DFT results

rhombohedral GaCoF6 (space group R-3), external pressure of 10 GPa by HSE06 → magnetization M 0.50 μ_B/atom
triclinic copper titanate (CuTiO3) (space group P-1) by LDA+U → magnetization M 0.10 μ_B/atom
monoclinic FeMn2Te4 (space group C2/m) by r²SCAN → magnetization M 1.42 μ_B/atom
V4Nb2MoWSe16 (space group Amm2) by HSE06 → magnetization M 0.17 μ_B/atom
tetragonal Zn7CuO8 (space group P4/mmm), under biaxial strain of -1% in the (110) plane by HSE06 → magnetization M 0.06 μ_B/atom
MgLa2CrO6 (space group R-3), +1.6% biaxial strain in the (0001) plane by MS1 → magnetization M 0.20 μ_B/atom
cubic NbMn2Ga (space group Fm-3m), spins antiparallel between neighbouring (110) planes by MVS → magnetization M 0.00 μ_B/atom
rhombohedral LiLa2FeO6 (space group R-3), ε_[0001] = -1.5%, uniaxial by WC (remark: not the ground state) → magnetization M 0.30 μ_B/atom
D019 Fe3Ge, spin spiral, turn angle 90° by PBEsol → magnetization M 0.00 μ_B/atom; vs measured: Fe3Ge (hexagonal DO19, P63/mmc): saturation moment per atom 1.637 μB (5 K, VSM magnetometry)
Co2Pt4AuPd (space group P4mm) by LDA (VWN) → magnetization M 0.62 μ_B/atom
wolframite-type nickel molybdate (space group P2/c), external pressure of 20 GPa by mBJ → magnetization M 0.33 μ_B/atom
orthorhombic Zr3Co3Zn2Hg (space group Amm2), under biaxial strain of -4.5% in the (001) plane, other dimensions fixed by HSE06 → magnetization M 0.34 μ_B/atom
tetragonal Sc2MnAgC (space group P4/mmm), +0.75% shear deformation between [001] and [110] by r²SCAN → magnetization M 0.00 μ_B/atom
orthorhombic FeNi5Pd (space group Imm2) by MS-PBEl → magnetization M 0.99 μ_B/atom
monoclinic CuAgBiF8 (space group Cm), ε_[100] = -2.25%, uniaxial by r²SCAN → magnetization M 0.09 μ_B/atom
monoclinic C18H19F2FeN6O3S2 (space group Cc) by optPBE-vdW → magnetization M 0.02 μ_B/atom